Crystal  Space group  Case  Method  Result  lab value
Ba2GdCl7  P21/c  155Gd Mössbauer spectrum  r2SCAN+rVV10  Gd Mössbauer isomer shift with respect to a source in SmPd3 0.57 mm/s; quadrupolar coupling constant at the Gd nucleus -3.14 mm/s; V_zz(Gd) -7.14 ×10²¹ V/m²; quadrupole asymmetry parameter for gadolinium 0.75  -
TlAuSe  Pmma  -  r2SCAN+rVV10  m_h* along b 0.33 m_0; hole effective mass along the c axis 0.43 m_0; hole effective mass along a 1.3 m_0  -
guanine (C5H5N5O)  P2_1/c  -  r2SCAN+rVV10  volume per atom 8.5 Å3/atom  volume 9.55 Å³/atom (293 K, diffraction)
U3CrSb5  P6_3/mcm  -  r2SCAN meta-GGA  n(U 6d) per atom summed over filled states 2.6; n(U 5f) per atom summed over filled states 3.1; U 5f-band center vs. E_F (occupied states) -0.74 eV; n(Cr 3d) per atom summed over filled states 5.0; Cr 3d-band center vs. E_F (occupied states) -1.97 eV; n(Sb 5s) per atom summed over filled states 1.5  -
Na2WMoO6  P2_1/c  -  r2SCAN+U  magnitude of the spin contribution to the molybdenum magnetic moment in the presence of SOC 1.00 μB  -
Al2SbP  I-42d  -  r2SCAN+rVV10  ΔE_f -0.45 eV per atom  -
K6ZnS4  P63mc  -  r2SCAN+rVV10  V_zz(Zn) 0.152 ×10²¹ V/m²; quadrupole asymmetry parameter for zinc 0.00; modulus of the zinc nuclear quadrupole coupling e²Qq/h 0.449 MHz; maximum zinc nuclear quadrupole resonance (NQR) frequency 0.135 MHz  -
Ba3Ca4Au4  Immm  -  r2SCAN meta-GGA  elastic stiffness constant C11 42.4 GPa; elastic stiffness constant C12 24.1 GPa; elastic stiffness constant C13 27.5 GPa; elastic stiffness constant C22 43.3 GPa; elastic stiffness constant C23 24.5 GPa; elastic stiffness constant C33 40.3 GPa  -
TiNbN2  P4/mmm  -  r2SCAN meta-GGA  ε_1 at 633 nm -18; imaginary dielectric function ε_2(633 nm) 3.6  -
La2Au3Al  Pmm2  -  r2SCAN meta-GGA  reflectance (λ = 450 nm) 45 %; reflectance (λ = 550 nm) 53 %; reflectance (λ = 633 nm) 59 %; reflectance (λ = 650 nm) 60 %  -
CsNaTcF6  P-31c  -  r2SCAN meta-GGA  technetium site moment 1.74 μB; fluorine site moment 0.07 μB  -
BaCaGa4O8  P-31m  -  r2SCAN meta-GGA  calculated minimum direct band gap 3.49 eV  -
CaZrTi2O7  C2  -  r2SCAN meta-GGA  ΔE_hull 58 meV/atom; atomisation energy per atom 6.81 eV per atom; mass per unit volume 3.64 g/cm^3  -
Y2Rh5P2  P4/mmm  -  r2SCAN meta-GGA  average Bader volume of Y 13.4 Å^3; average Bader volume of Rh 17.8 Å^3; average Bader volume of P 14.4 Å^3  -
La2GaSn  Amm2  -  r2SCAN meta-GGA  ε_2 at 3 eV excluding the intraband (Drude) term 13; ε_2 at 5 eV excluding the intraband (Drude) term 8.5  -
NiRhRuO6  P-31c  -  r2SCAN+U  average Bader volume of Ni 8.9 Å^3; average Bader volume of Rh 10.2 Å^3; average Bader volume of Ru 9.8 Å^3; average Bader volume of O 10.9 Å^3  -